According to PBEsol, the neutral point defect Au_Sc (14-fold site) in Au2MgSc3 (P4/mmm) (54-atom cell) has a density of states within about 0.4 eV of the Fermi level of 0.852 states/eV per atom. At the PBEsol level, Bi2Ca2SSr2 (I4/mmm) shows a calculated smallest direct gap of 0.691 eV. At the PBEsol level, a (100) slab of CaNi2P4 (Fddd) (6.4 Å film) shows a surface energy of 1.0 J/m². At the r2SCAN level, a (100) slab of Al3Pt (Pnma) (10.2 Å film) shows a surface energy of 1.6 J/m². At the PBEsol level, a (110) slab of BCo (I4_1/amd) (6.2 Å film) shows a density of states within about 0.2 eV of the Fermi level of 0.680 states/eV per atom. According to WC, the neutral point defect Sb_As in Al6AsP3Sb2 (P3m1) (48-atom cell, from the pure elements) (remark: doubtful: it includes the strain energy of another functional's geometry) has a formation energy of 1.0 eV. According to r2SCAN, the neutral point defect Sr_i in Ca8Pd6Sr (R-3) (30-atom cell) has a density of states within about 0.4 eV of the Fermi level of 0.428 states/eV per atom. According to rVV10, SnTe (Pnma) has a density of states within about 0.4 eV of the Fermi level of 0.085 states/eV per atom. According to PBEsol, a neutral Si-on-Ga antisite in Y2GaSi2 (P4/mbm) (30-atom cell, from the pure elements) has a formation energy of 0.4 eV. At the TASK level, a (110) slab of Mg2SrY (P4/mmm) (13.9 Å film) shows a work function of 2.9 eV. At the r2SCAN level, Au4O4Si (P4_2/n) shows a volume of 15 Å³ per atom. According to SG4, the point defect Sb_Al in double perovskite AlO6Sr2Ta (1 in 4) has a substitution energy of 7.2 eV. At the LDA level, Ca2Na3O6Ta (Fddd) (remark: doubtful: it includes the strain energy of another functional's geometry) shows a formation energy of -2.8 eV per atom. According to PET-OMat-S (machine-learned potential), stannite-type Cu2GeHgS4 has a volume of 20 Å³ per atom. In experiments on Cu2GeHgS4 (I-42m), the volume is 19.84 Å³/atom (diffraction). At the PBEsol level, a (001) slab of CdSe (P4_2/mnm) (4.3 Å film) shows an ionization potential of 6.0 eV. Measurements on CdSe (P63mc) find an ionisation energy of 6.6 eV (photoemission threshold). At the PBEsol level, a neutral Sn vacancy in PtPdSn4 (P4/mmm) (24-atom cell) shows a density of states within about 0.4 eV of the Fermi level of 0.398 states/eV per atom.